* rocksaline MoMgN2, under biaxial strain of +4.5% in the (10-10) plane: HSE06 volume 10.2 Å³ per atom [measured: unstrained MoMgN2 (P63/mmc): volume 9.68 Å³/atom (298 K, diffraction)]
* Al2CuLiO4 [No. 166], 1/1 SL: rigid-ion Morse (force field) volume 9.9 Å³ per atom
* InSc4N5 [No. 71]: r²SCAN theoretical minimum direct band gap 1.217 eV
* Cu2SbAsS8 [No. 5]: LDA heat of formation 0.02 eV atom⁻¹
* BaRh2O6 [P-31m]: MACE-MPA-0 (machine-learned potential) bulk modulus 81 GPa
* BiSb3S6 [No. 8]: PET-OMAD-S+D3(BJ) (machine-learned potential) (remark: without LO-TO splitting) highest optical phonon frequency at Γ 292 1/cm
* ZrNbN [No. 129], at the lattice parameters of NbMoN: PBEsol density of states N(E) averaged over approximately E_F ± 0.2 eV 0.548 states/eV per atom, orientationally averaged unscreened plasma frequency 5.020 eV, basal-plane Drude plasma energy ħω_p 5.644 eV, (ρλ)_avg over directions 9.793 10⁻¹⁶ Ω m², bulk resistivity × MFP, basal plane 8.109 10⁻¹⁶ Ω m², ρ × λ parallel to the c axis 16.75 10⁻¹⁶ Ω m²
* AuScO2 [No. 194], under biaxial strain of +0.5% in the (0001) plane: PBEsol (remark: without LO-TO splitting) highest optical phonon frequency at Γ 693 1/cm
* GaIn4P4As [No. 119], under 1 GPa: LDA volume 24.0 Å³ per atom
* Ir3CoNb4 [No. 139]: MACE-MPA-0 (machine-learned potential) isotropic shear modulus μ (Hill approximation) 83.14 GPa, Hill-averaged Young's modulus 222.7 GPa, frequency of the highest optical mode at Γ in the computed cell 234.1 1/cm, alloy formation enthalpy from the P4/mmm parent compounds NbIr and NbCo 8.989 meV per atom, Poisson's ratio from the Hill-averaged bulk and shear moduli 0.339, longitudinal sound velocity v_l (polycrystalline) 5.072 km s⁻¹
* Mo2CaO4 [No. 141], +1.2% uniaxial strain parallel to [100]: PBEsol maximum local spin moment 1.121 μB, energy relative to the unstrained structure 1.656 meV per atom, applied uniaxial stress (σ > 0 for tension) 3.943 GPa
* PtHfSr2O6 [No. 12], under biaxial strain of +1.5% in the (001) plane: PBEsol volume 13.0 Å³ per atom
* Ti2YN3 [No. 164]: PBEsol bulk resistivity at room temperature 24.3 μΩ-cm
* Pb4GeTe5 [No. 139]: GFN1-xTB (tight binding) volume 28.4 Å³ per atom
* AlSc2YN4 [No. 65], under biaxial strain of +3.6% in the (010) plane: r²SCAN a 6.571 Å, b 8.806 Å, c-axis lattice parameter 3.298 Å, density 4.557 g/cm^3, average distance from each atom to its closest neighbor 2.168 Å, minimum first-shell distance around Sc 2.204 Å
* Ti3Ga [Pm-3n]: PBEsol volume 15.7 Å³ per atom [measured: Ti3Ga (P63/mmc): volume 16.54 Å³/atom (diffraction)]
* InGa5AlAs7 [R3m]: PBEsol softest optical mode frequency at q = 0 (negative if unstable) 31.29 1/cm, average κ_L at 300 K 17.63 W/(m·K), lattice thermal conductivity perpendicular to the c axis at 300 K 20.27 W/(m·K), lattice thermal conductivity in the c direction at 300 K 12.34 W/(m·K), mean κ_lat of the monoisotopic crystal at T = 300 K 17.81 W/(m·K)
* ZrCu2Ge2 [I4/mmm]: MACE-MPA-0 (machine-learned potential) C44 47.05 GPa, Poisson's ratio from the Hill-averaged bulk and shear moduli 0.348, longitudinal sound velocity v_l (polycrystalline) 4.985 km s⁻¹, polycrystalline transverse sound velocity 2.408 km s⁻¹, Debye temperature from elastic constants 322.6 K
* Sc3Cu3SeS5 [No. 157]: r²SCAN C33 80.52 GPa, C44 1.64 GPa, Poisson's ratio from the Hill-averaged bulk and shear moduli 0.448
* AlMn [No. 221], under biaxial strain of -0.8% in the (110) plane: PBEsol net magnetization 0.92 Bohr magnetons per atom
* Mg2Cd2S3Te [No. 160]: PBEsol softest optical mode frequency at q = 0 (negative if unstable) 25.40 1/cm, average κ_L at 300 K 4.068 W/(m·K), lattice thermal conductivity perpendicular to the c axis at 300 K 5.292 W/(m·K), mean κ_lat of the monoisotopic crystal at T = 300 K 4.170 W/(m·K)
* In5As4Sb [No. 160], under 1 GPa: PET-OMAD-S (machine-learned potential) softest optical mode frequency at q = 0 (negative if unstable) 27.30 1/cm
* Cu2TlAlSe4 [I-42m]: PBEsol softest optical mode frequency at q = 0 (negative if unstable) 47.82 1/cm
* Ti5Rh4Al [P4/mmm]: r2SCAN+SOC heat of formation -0.70 eV atom⁻¹
* BeCdHgS3 [P3m1]: PBEsol harmonic average of the effective mass of holes over crystal directions 0.324 m0, isotropic shear modulus μ (Hill approximation) 19.82 GPa, Hill-averaged Young's modulus 54.00 GPa, C11 82.25 GPa, C12 48.48 GPa
* Mo3WN4 [No. 156]: PBEsol a 2.914 Å, c-axis lattice parameter 12.53 Å, density 9.511 g/cm^3, average distance from each atom to its closest neighbor 1.975 Å
* VNb5 [No. 12]: SOGGA density of states N(E) averaged over approximately E_F ± 0.2 eV 1.494 states/eV per atom
* Ag4TeSe [No. 4]: PBEsol heat of formation -0.03 eV atom⁻¹
* PdNi2W3Ti6 [No. 71]: HSE06 heat of formation -0.16 eV atom⁻¹
* Sr2Fe2OSe2F2 [I4/mmm]: PBEsol (remark: doubtful: two programs disagree under PBEsol) density of states N(E) averaged over approximately E_F ± 0.2 eV 0.486 states/eV per atom, degree of spin polarisation around E_F -32.73 %
* Zn4Au2Pt3Rh3 [No. 139]: PET-OMAD-S (machine-learned potential) polycrystalline transverse sound velocity 1.869 km s⁻¹, Debye temperature from elastic constants 259.4 K
* GeTe2 [No. 186]: PET-OMAD-S (machine-learned potential) (remark: doubtful: it includes the strain energy of another functional's geometry) heat of formation 0.02 eV atom⁻¹